Al7P4As3 (R3m) by r²SCAN → me* 0.32 mₑ
Sr2ScTaO6 (P4/mmm), on the lattice of Ba2ScTaO6 by HSE06 → computed VBM–CBM gap 4.57 eV
Al3PAsSb (C222_1) by PBEsol (remark: without LO-TO splitting) → maximum zone-center phonon frequency (no LO-TO splitting) 414 cm^-1
Ga4TeSeS2 (Cm), (100)-plane biaxial strain: +2%, cell clamped out of plane by r2SCAN+D3(BJ) → computed smallest direct gap 0.977 eV
Mo3WSe4Te4 (P3m1), +2.25% shear deformation between [1-100] and [11-20] by r2SCAN+D3(BJ) → computed smallest direct gap 0.498 eV
Hg2Mg2SSe3 (P3m1), (10-10)-plane biaxial strain: -3%, cell clamped out of plane by r²SCAN (remark: without LO-TO splitting) → maximum zone-center phonon frequency (no LO-TO splitting) 373 cm^-1
Mg4SeO3 (Pm-3m) by r²SCAN → ρ 3.730 g cm⁻³, mean nearest-neighbor separation 2.319 angstrom, cell length a 4.639 angstrom, mean O–neighbor distance (6 nearest neighbors) 2.319 angstrom, mean Se–neighbor distance (6 nearest neighbors) 2.319 angstrom
Li (Im-3m), -2.4% uniaxial strain along [001] by r²SCAN → V/N 21.1 Å^3/atom; vs expt.: unstrained Li (Im-3m): volume 21.61 Å³/atom (293 K, diffraction)
Mg3HgTe4 (Amm2), -1% [001] uniaxial strain by PBEsol → V/N 33.6 Å^3/atom
SrCu2SiSSe3 (P1) by PBEsol → computed smallest direct gap 1.269 eV
AlIn2BAs4 (Amm2), at a pressure of 1 GPa by r²SCAN → V/N 22.7 Å^3/atom
AlAuS2 (R-3m) by mBJ → me* 0.36 mₑ
BaRu2SiP (I4mm) by revTPSS → V/N 19.5 Å^3/atom
1T-SiTe2 (P-3m1), -1.2% isotropic strain within the (0001) plane by r2SCAN+rVV10 → cell length a 3.739 angstrom, lattice parameter c 6.814 angstrom, ρ 5.701 g cm⁻³, mean nearest-neighbor separation 2.699 angstrom, d_min(Si–first shell) 2.699 angstrom, maximum first-shell bond length around silicon 2.699 angstrom; vs expt.: unstrained SiTe2 (phase not stated): density 4.39 g/cm³
AlGa3N3Sb (Amm2) by SCAN (remark: doubtful: it includes the strain energy of another functional's geometry) → formation enthalpy -0.17 eV per atom
Cd6S2Te3Se (Cm) by Stillinger-Weber (force field) → vt (polycrystal) 2.139 km/s, Debye temperature (elastic) 229.1 K